Computed values

| compound | space group | system | functional | remark | result | experimental value |
|---|---|---|---|---|---|---|
| ZnSiO<sub>3</sub> | C2/m, No. 12 | - | SevenNet-0 (machine-learned potential) | - | lowest optical phonon frequency at Γ (imaginary shown as negative) 101.3 1/cm | - |
| intermetallic Mn<sub>3</sub>Ir | - | thin (0001)-oriented layer, thickness ~8 Å, Mg replacing the outermost Mn atoms | vdW-DF-cx | - | WF 3.8 eV | - |
| CsTiBr<sub>3</sub> (cesium titanium bromide) | P6<sub>3</sub>/mmc, No. 194 | - | SCAN | - | total magnetic moment per atom 0.4 Bohr magnetons per atom | - |
| TiTa<sub>2</sub>NbC<sub>4</sub> (titanium tantalum niobium carbide) | R3m, No. 160 | neutral Ta vacancy (V<sub>Ta</sub>) (site 2 of 2), supercell size: 32 atoms, reference: pure elements | PBE | doubtful: it includes the strain energy of another functional's geometry | E<sub>f</sub> 4.6 eV | - |
| delafossite CuAlO<sub>2</sub> | R-3m, No. 166 | Zn substituting for Al (Zn<sub>Al</sub>), +0.8% biaxial strain in the (0001) plane, 1/7 doping | MACE-MPA-0+D3(BJ) (machine-learned potential) | - | ΔE<sub>sub</sub> 4.7 eV | - |
| Pr | P6<sub>3</sub>/mmc, No. 194 | - | PET-OMat-S (machine-learned potential) | - | volume 37 Å³ per atom | Pr (Fm-3m): volume = 34.37 Å³/atom (diffraction) |
| orthorhombic BaSi<sub>2</sub> | Pnma, No. 62 | neutral Ba vacancy (V<sub>Ba</sub>) (9-fold site), supercell size: 24 atoms | HSE06 | doubtful: the moment doesn't fit the electron count, so bands are partly filled on this k-mesh | calculated largest eigenvalue gap in the neighborhood of the Fermi level 0.758 eV; calculated energy gap between occupied and unoccupied states 0.000 eV; net spin magnetic moment per cell 1 Bohr magnetons; max. atomic spin moment m<sub>s</sub> 0.056 Bohr magnetons | undoped BaSi2 (Pnma): band gap = 1.24 eV (diffuse reflectance) |
| InGaO<sub>3</sub> (indium gallium oxide) | R-3, No. 148 | (0001) slab, slab thickness = 18.6 Å | PBE+D3 | - | calculated band-gap energy 1.9 eV | bulk InGaO3 (β-Ga2O3 type, C2/m): band gap = 3.3 eV (approximate) |
| LiCuHf<sub>2</sub>Se<sub>5</sub> (lithium copper hafnium selenide) | Cmcm, No. 63 | freestanding sheet, number of layers: 1 | HSE06 | - | ionization energy 5.2 eV | - |
| Hf4ZrSe10 | C2/m | sheet, 2 layers | PBE+D3(BJ) | doubtful | conduction-band effective mass 0.35 mₑ | - |
| intermetallic RuAl<sub>2</sub> (110) | I4/mmm, No. 139 | slab thickness = 17.7 Å | WC | doubtful: it includes the strain energy of another functional's geometry | surface energy γ 1.9 J m-2 | - |
| GaAl3O6 | R3 | neutral Al vacancy (site 1 of 3), 40-atom cell, from the pure elements | PBE | doubtful: it includes the strain energy of another functional's geometry | E<sub>f</sub> 11.7 eV | - |
| Li<sub>2</sub>MnTa<sub>3</sub>O<sub>8</sub> (lithium manganese tantalum oxide) | R3m, No. 160 | - | PBEsol | - | heat of formation -2.4 eV/atom | - |
| Ta<sub>5</sub>NbN<sub>3</sub> (tantalum niobium nitride) | Cm, No. 8 | - | r²SCAN | - | volume 13 Å³ per atom | - |
| Hf<sub>3</sub>Zr<sub>5</sub>N<sub>8</sub> (hafnium zirconium nitride) | P-6m2, No. 187 | Ti substituting for Hf (Ti<sub>Hf</sub>) (site 2 of 2), 16.7% Ti-doped | r²SCAN | - | electronic density of states near the Fermi level (within about 0.4 eV) 0.252 states/eV per atom | - |
| ZrSiC2 | R3m | (11-20) surface, 5.0 Å film | PBE | - | surface energy γ 1.6 J m-2 | - |